Benchmark for C4H14Br2N2O (C2/c)

Volume. Calculations give 9.29 Å³/atom with r2SCAN+rVV10. Experiment gives 9.75 Å³/atom (295 K, diffraction).